First-principles data

compound & symmetry & case & experiment & method & remark & result \\
\hline
ErPSe4 & P-1 & - & - & DFT (r2SCAN) & - & V/N 28.2 Å³/atom \\
LiMgSb & P63mc & - & - & DFT (r2SCAN) & - & density 3.47 g/cc; cohesion energy 2.57 eV/atom \\
Rb2Se2 & P-62m & - & - & diffusion Monte Carlo on cohesion (with LDA's fixed nodes) & - & DMC atomization energy per atom 2.82 eV/atom \\
Be2Te3Zn & Cc & - & - & TASK & - & calculated direct–fundamental bandgap difference (TASK) 0.37 eV \\
CuGaHg2S4 & I-42m & (102)-oriented surface & - & DFT (r2SCAN) & - & surface formation energy 0.37 J m-2 \\
NbO & Pm-3m & - & - & PBEsol+DMFT at 600 K & - & magnetic-ion contribution to the states at the poorer edge of the DMFT gap (0 if there is no gap or a wide band sets it) 0.00 % \\
BO3RbSr & P213 & - & - & diffusion Monte Carlo on cohesion (with LDA's fixed nodes) & - & DMC atomization energy per atom 5.516 eV/atom \\
Fe4MnSi3 & Amm2 & - & Fe4MnSi3 (alloy, P63/mcm): saturation moment per atom 0.9523 μB (20 K, vibrating-sample magnetometry) & DFT (r2SCAN) & the magnetic order is undecided & max. atomic moment 3.17 Bohr magnetons; μ_0M_s 1.32 T; magnitude of the spin polarization at the Fermi level 53.7 %; magnetic energy difference ΔE = E_other − E_FM (lowest-energy other order) 1 meV per magnetic atom \\
SiTh & Pnma & (001)-oriented surface & - & DFT (r2SCAN) & - & WF 3.11 eV \\
Fe5Pt3 & Cmmm & - & - & DFT (r2SCAN) & - & elastic shear modulus 52 GPa; E-modulus 145 GPa \\
Hf2N4Zr & Pnma & - & - & hybrid DFT (HSE06) & - & calculated VBM–CBM gap 0.54 eV \\
Cu2Ga2SeTe3 & C2 & - & - & hybrid DFT (HSE06) & - & calculated VBM–CBM gap 1.32 eV \\
NbPdTi2 & P4/mmm & - & - & PBEsol+DMFT at 600 K with a fixed double counting & - & magnetic-ion contribution to the states at the poorer edge of the DMFT gap (0 if there is no gap or a wide band sets it) 0.00 % \\
BGeLiO4 & I-4 & - & - & the RPA on the bulk modulus (on r2SCAN's orbitals) & - & B_RPA 109 GPa \\
Ag2CaTe2 & P-3m1 & - & - & r2SCAN+rVV10 & the crystal is unstable & energy release (−ΔE) on reactive uptake of O2 5.65 eV per molecule \\
B4La5Rh15 & P4/mmm & - & - & DFT (r2SCAN) & - & elastic shear modulus 60 GPa; E-modulus 161 GPa \\
F4MnSn & P-1 & - & - & r2SCAN+U & - & net magnetic moment μ 0.00 μB/atom \\
rock-salt BiSc & Fm-3m & - & - & DFT (r2SCAN) & - & density 7.77 g/cc; decomposition energy (negative if stable) 10 meV atom⁻¹; cohesion energy 4.00 eV/atom; total density of states (TDOS) at E_F 0.15 per eV per atom \\
S2SmTl & R-3m & - & - & GW (G₀W₀@r2SCAN) & 4f levels left out & calculated VBM–CBM gap 2.75 eV \\
Ba2InSbS5 & Pnma & (010) surface & - & r2SCAN+rVV10 & - & surface formation energy 0.44 J m-2 \\
NpS3Y2 & P-3m1 & - & - & DFT (r2SCAN) & - & density 6.57 g/cc; decomposition energy (negative if stable) -6 meV atom⁻¹; cohesion energy 5.79 eV/atom; total density of states (TDOS) at E_F 0.49 per eV per atom \\
NaCl-type SnTe & - & - & shear modulus 20.8 GPa (isotropic average of measured elastic constants), Young's modulus 51.2 GPa (ultrasonic pulse echo) & r2SCAN+rVV10 & - & elastic shear modulus 32 GPa; E-modulus 78 GPa \\
BaN2Zr & P4/nmm & - & - & DFT (r2SCAN) & - & V/N 18.3 Å³/atom \\
O6Ta2Ti & P42/mnm & (100)-oriented surface & - & DFT (r2SCAN) & - & surface formation energy 1.05 J m-2 \\